DFT (PBEsol) gives monoclinic zirconium(IV) oxide (-1.5% (001) biaxial strain) a calculated direct band gap of 3.705 eV. In experiments on unstrained ZrO2 (monoclinic, P21/c), the smallest direct gap is 5.3 eV (electron energy loss spectroscopy).

GW (G₀W₀@PBE) gives orthorhombic In3P2As (space group Imm2) a calculated direct band gap of 0.735 eV.

optB88-vdW gives orthorhombic lithium orthoarsenate (space group Pmn21) (uniaxially strained by +2.4% along [001], zero transverse strain) a calculated direct band gap of 4.268 eV.

PBE+D3(BJ) gives a 2D form of Sn3GeSSe7 (strained -1% along both in-plane axes) a calculated direct band gap of 0.555 eV.

DFT (PBE) predicts that cubic SnSi3Ge4 (space group P-43m) (-2.25% biaxial strain in (111), no Poisson relaxation) has a calculated direct band gap of 0.178 eV.

GW (G₀W₀@PBE) predicts that wurtzite GaAs (space group P63mc) has a calculated direct band gap of 1.276 eV. Measurements on GaAs (sphalerite, F-43m) find a band gap of 1.43 eV (at Γ).

HSEsol gives wurtzite silver monobromide a calculated direct band gap of 2.239 eV. Measurements on AgBr (phase not stated) find a smallest direct gap of 4.44 eV (4.2 K, exciton peak plus binding energy, optical absorption).

HSE06 hybrid DFT gives NaLiTa2O6 (space group R3) a calculated direct band gap of 6.185 eV.

HSE06 hybrid DFT predicts that orthorhombic lanthanum orthoborate (space group Pnma) (P = 3 GPa) has a calculated direct band gap of 6.905 eV.

DFT (PBEsol) predicts that Cs4TiSnCl12 (space group P4/mmm) (at 0.5 GPa) has a calculated direct band gap of 2.306 eV.

DFT (PBE) predicts that monoclinic In2Sb2S3Te3 (space group Cm) has a calculated direct band gap of 0.722 eV.

GW (G₀W₀@PBE) predicts that trigonal CdZnS2 (space group P3m1) (+1% (0001) biaxial strain) has a calculated direct band gap of 2.287 eV.

PBE+D3 gives CdHgBr2I2 (space group P-4m2) (+1% uniaxial strain along [110]) a calculated direct band gap of 1.181 eV.

SCAN predicts that trigonal Cd3HgZn2Se6 (space group P3m1) (+1.5% (0001) biaxial strain) has a calculated direct band gap of 0.433 eV.

LDA (VWN) gives rhombohedral MgZnO2 (space group R-3m) (+2.25% (0001) biaxial strain) a calculated direct band gap of 1.937 eV. Measurements on MgZnO2 (alloy, P63mc) find a band gap of 4.5 eV (film).

DFT (PBE) gives rhombohedral Sn4S7Se (space group R3m) (uniaxial strain ∥ [0001]: -1%) a calculated direct band gap of 0.918 eV.